Simulation summary

Formula & Space group & Case & Method & Calculated band gap [eV] & experiment \\
\hline
cubic barium zirconate & Pm-3m, #221 & - & optB88-vdW & 3.25 & band gap = 5.0 eV (perovskite, powder, optical spectroscopy) \\
CsCl-type thallium bromide & Pm-3m, #221 & - & GGA-PBEsol & 1.58 & band gap = 2.68 eV (cubic, 298 K) \\
orthorhombic Th$_{2}$Se$_{5}$ & Pbcn, #60 & - & BLYP & 0.78 & - \\
orthorhombic SrMgSnSe$_{4}$ & Fdd2, #43 & - & r²SCAN, corrected for spin-orbit coupling & 2.33 & SrMgSnSe4 (orthorhombic): band gap = 1.8 eV \\
orthorhombic lithium nickel phosphate & Pnma, #62 & - & r²SCAN0 & 7.50 & optical gap = 5.1 eV (powder, main absorption edge in diffuse reflectance) \\
antifluorite sodium telluride & - & r2SCAN+rVV10 optimized structure & G₀W₀@r²SCAN & 3.98 & - \\
rhombohedral boron subphosphide & R-3m, #166 & r²SCAN-relaxed geometry & QSGW & 3.66 & band gap = 3.4 eV (rhombohedral, 298 K, indirect) \\
LiCrGe2O6 & P21/c & - & GGA-PBEsol & 1.72 & - \\
CsCdAuS2 & Cmme & - & MS2 & 2.37 & CsCdAuS2 (orthorhombic): band gap = 3.06 eV \\
montebrasite (LiAl(PO$_{4}$)(OH)) & - & - & HSE06 hybrid DFT & 7.93 & - \\
orthorhombic bismuth selenoiodide & Pnma, #62 & r2SCAN+rVV10 optimized structure & G₀W₀@HSE06 & 2.45 & optical gap = 1.28 eV (optical absorption) \\
scheelite-type sodium periodate & - & - & HSEsol & 4.03 & - \\
magnesite (MgCO3) & R-3c & - & B3LYP & 7.41 & - \\
orthorhombic Cs$_{2}$ZnSn$_{3}$Se$_{8}$ & P2$_{1}$2$_{1}$2$_{1}$, #19 & - & r²SCAN+rVV10, corrected for spin-orbit coupling & 1.44 & band gap = 2.12 eV (orthorhombic) \\
antimonselite (antimony selenide) & - & r2SCAN+rVV10 optimized structure & r²SCANh & 1.50 & band gap = 1.15 eV \\
β-NaFeO2-type lithium thioindate & - & - & r2SCAN meta-GGA & 2.74 & band gap = 3.56 eV (298 K) \\
rhombohedral titanium trifluoride & R-3c, #167 & - & RPBE & 0.00 & - \\
monoclinic Sb$_{5}$O$_{7}$I & P2$_{1}$/c, #14 & - & SCAN & 2.96 & optical gap = 3.3 eV (2MC, single crystal, 298 K, optical absorption edge) \\
szomolnokite (FeSO$_{4}$·H$_{2}$O) & C2/c, #15 & - & r²SCAN0 & 5.74 & - \\
orthorhombic Rb$_{3}$Ti$_{3}$O(PO$_{4}$)$_{3}$(P$_{2}$O$_{7}$) & Pca2$_{1}$, #29 & - & B3LYP & 4.53 & band gap = 3.54 eV (orthorhombic, UV-Vis diffuse reflectance) \\
monoclinic potassium disilicate & Cc, #9 & - & HSE06 hybrid DFT & 6.08 & - \\
rhombohedral thallium bismuth sulfide & R-3m, #166 & - & PBE0 & 1.56 & band gap = 0.4 eV \\
YGG (yttrium gallium garnet) & - & - & r²SCAN0 & 6.67 & optical gap = 5.5 eV (295 K, absorption onset) \\
orthorhombic cesium metavanadate & Pbcm, #57 & - & optB88-vdW & 3.02 & optical gap = 3.37 eV (powder, indirect transition, Tauc plot) \\
tetragonal CsAg$_{5}$Te$_{3}$ & P4$_{2}$/mnm, #136 & r2SCAN+rVV10 optimized structure & r²SCAN with spin-orbit coupling & 0.10 & - \\
monoclinic Ba$_{3}$Ta$_{2}$Se$_{9}$ & P2$_{1}$/c, #14 & - & r²SCAN0 & 2.80 & band gap = 1.6 eV (monoclinic Ba3TM2Se9 type, powder, 298 K, UV-vis diffuse reflectance) \\
spinel silicon nitride & - & r²SCAN-relaxed geometry & HSE06 with spin-orbit coupling & 4.75 & band gap = 5.05 eV (γ, spinel) \\
hexagonal Cs$_{2}$W$_{3}$O$_{9}$(TeO$_{3}$) & P6$_{3}$, #173 & - & rev-vdW-DF2 & 2.78 & - \\
orthorhombic Cs$_{2}$MgGe$_{3}$Se$_{8}$ & P2$_{1}$2$_{1}$2$_{1}$, #19 & r2SCAN+rVV10 optimized structure & r²SCAN0 & 3.36 & band gap = 2.04 eV (orthorhombic) \\
orthorhombic silicon disulfide & Ibam, #72 & - & r²SCAN-L & 3.06 & - \\
inverse spinel cobalt gallate & Imma, #74 & - & HSE06 hybrid DFT & 2.62 & CoGa2O4 (Fd-3m): optical gap = 3.55 eV (single crystal, melt-grown bulk, ellipsometry) \\
MgB4 & Pnma & - & HSE06 hybrid DFT & 0.70 & - \\